Simulation summary

r²SCAN+rVV10 run on monoclinic Zn4SnO5 (P21) finished: density = 5.47 g/cm³, decomposition energy (negative if stable) = 32 meV/atom, E_coh per atom = 4.04 eV/atom
DFT-r2SCAN run on cubic ScMgCu4 (F-43m) finished: compression modulus = 114 GPa
DFT-r2SCAN run on orthorhombic V2CoBeB6 (Amm2) finished: modulus of rigidity (G) = 176 GPa, tensile modulus = 434 GPa
r²SCAN+rVV10 run on triclinic CuPI5 (P1) finished: density = 4.90 g/cm³, decomposition energy (negative if stable) = 57 meV/atom, E_coh per atom = 2.19 eV/atom, density of states at the Fermi energy = 0.51 per eV per atom
r²SCAN+rVV10 run on cubic CdTe (Pa-3) finished: cell volume per atom = 31.4 Å^3/atom [observed: CdTe (F-43m): volume = 34.01 Å³/atom (diffraction)]
DFT-r2SCAN run on monoclinic NaCaGd2Y3O5Br2Cl4 (Cm) finished: stabilisation energy of spiral magnetic order with respect to the lowest-energy collinear order = 0.0 meV per magnetic atom, angular deviation δθ from collinearity for the nearest twisted spin pair in the magnetic spiral = 0.00 deg, magnitude of the spin-spiral wave vector q = 0 ° per nm
DFT-r2SCAN run on monoclinic ZnBe2Si3N6 (Cm) finished: decomposition energy (negative if stable) = 52 meV/atom
DFT-r2SCAN run on tetragonal Cs4OI2 (I4/mmm) finished: ΔEf = -1.52 eV/atom
DFT-r2SCAN run on CuRuO3 (P-1) finished: ΔEf = -0.93 eV/atom
r²SCAN+U run on triclinic MnV3O6 (P1) finished: cell volume per atom = 10.3 Å^3/atom
r²SCAN+rVV10 run on BiMnO3 (P63cm) finished: cell volume per atom = 13.2 Å^3/atom
r²SCAN+rVV10 run on monoclinic SnWO5 (P21/c) finished: density = 7.58 g/cm³, decomposition energy (negative if stable) = 62 meV/atom, E_coh per atom = 5.84 eV/atom
r²SCAN+DMFT at 600 K with a fixed double counting run on orthorhombic CoNi3B2 (Fmm2), double counting: fixed, bands: r2scan, kelvin: 600 finished: magnetic-ion contribution to the states at the poorer edge of the DMFT gap (0 if there is no gap or a wide band sets it) = 0.00 %
DFT-HSE06 run on LiMnO2 (Pmmn) finished: magnetic moment per atom = 0.00 μB/atom
DFT-HSE06 run on tetragonal Al2SeO6 (P42/mnm) finished: elastic modulus E at the HSE06 level = 394 GPa, modulus of rigidity from HSE06 = 161 GPa, bulk modulus calculated with the HSE06 hybrid functional = 237 GPa, specific stiffness (E/ρ) = 82.2 GPa cm³/g
DFT-r2SCAN run on tetragonal MoRh8 (I4/mmm) finished: ΔEf = -0.14 eV/atom